Calculated properties

rutile GeO2 [P42/mnm] / PBE+D3(BJ) (remark: doubtful: it includes the strain energy of another functional's geometry) / E_f -1.7 eV per atom; vs experimental value: formation enthalpy -580.1 kJ/mol, or -2.004 eV/atom (298.15 K)
ScLuO₃, (001) surface slab, about 12 Å thick (on the ordered crystal's own axes), with Se for the outermost O / PBE / valence band maximum below the vacuum level 4.9 eV
Ti₃Sn(111) [Pm3̄m], 4.8 Å film / PBE / mean density of states in a window of roughly ±0.2 eV centred on E_F 2.040 states/eV per atom
LiPd₂Sb(110) [Fm3̄m], 11.3 Å film / r2SCAN / mean density of states in a window of roughly ±0.2 eV centred on E_F 0.396 states/eV per atom
TlBiSSe [C2/m], (100) surface, 15.1 Å film / PBE / E_surf 0.1 J m⁻²
PbSbAsO6 [P-31c] / r2SCAN / harmonic average of the effective mass of holes over crystal directions 0.649 m_0
ordered Si₀.₅Sn₀.₅(001) [Pmma], 18.3 Å film, hydrogen-capped / HSE06 / calculated band-gap energy 0.7 eV
ordered MgSi₀.₅Ge₀.₅N₂ [Pc] / PET-OMat-S (machine-learned potential) / B_0 157 GPa
Ga₂AlAsSb₂ [Imm2], neutral antimony-on-arsenic antisite defect (Sb_As), 30-atom cell, from the pure elements / PBE / formation energy E_f 0.4 eV
ordered In₀.₇₅Ga₀.₂₅P(112̄0) [R3m], 4.1 Å film / PBE+D3 (remark: doubtful: it includes the strain energy of another functional's geometry) / E_surf 0.7 J m⁻²
C54 TiSi2 [Fddd], (001) surface, 4.2 Å film / PBEsol / vacuum work function 4.0 eV; vs experimental value: TiSi2 (Fddd): work function 4.1 eV
Sn₂GeSe₆ [C2/m], two-dimensional crystal, 2 layers / r2SCAN+D3(BJ) / electron affinity 5.5 eV
CoNiSi₄ [P4/mmm] / LDA / mean density of states in a window of roughly ±0.2 eV centred on E_F 0.184 states/eV per atom
corundum-type In₂O₃ [R3̄c], germanium replacing indium (Ge_In), 1 in 16 / LDA / cell length a 5.455 Å / unit-cell edge length c 14.36 Å / mean dopant-site bond length (CN = 6) 1.959 Å / per-atom volume change ΔV/V_0 -0.901 %
Co₂AgPd [P2/m] / WC / mean density of states in a window of roughly ±0.4 eV centred on E_F 1.180 states/eV per atom / spin polarization around the Fermi energy -76.41 % / largest on-site spin moment 1.833 μ_B
YNbO₄ [P2/c] / PBEsol / E_f -3.3 eV per atom